1. S (P3221), +2.4% shear strain between [1-100] and [11-20]: PBEsol0 computed direct gap E_g,dir 4.174 eV
2. cubic InNbCu4 (#216): DFT (PBEsol) density of states within about 0.2 eV of the Fermi energy 0.722 states/eV per atom, spin polarization ratio near the Fermi energy 50.00 %, largest atomic spin magnetic moment 1.022 μB
3. V (Pm-3n): PET-OMAD-S (machine-learned potential) atomic volume 13.1 A^3/atom [experiment: V (Im-3m): volume 13.85 Å³/atom (diffraction)]
4. tetragonal MnAlPb (#107): DFT-LDA (remark: doubtful: it relaxed to a cell whose proportions differ from the given one's by over 8%) atomic volume 18.5 A^3/atom
5. wurtzite BP (#186), uniaxial [11-20] strain of +1.6%, laterally clamped: vdW-DF3-opt2 E_strain 3.637 meV/atom, σ (uniaxial, tension positive) 6.184 GPa
6. tetragonal Rb2CdF2I2 (#139): DFT (PBEsol) incompressibility 17 GPa
7. orthorhombic TaVGa2 (#38), under biaxial strain of +0.8% in the (001) plane: r2SCAN+SOC atomic volume 15.4 A^3/atom
8. trigonal AlBN2 (#156), under biaxial strain of -0.5% in the (0001) plane: r2SCAN meta-GGA E_strain 0.882 meV/atom, average of the two in-plane principal stresses (tension taken as positive) -2.972 GPa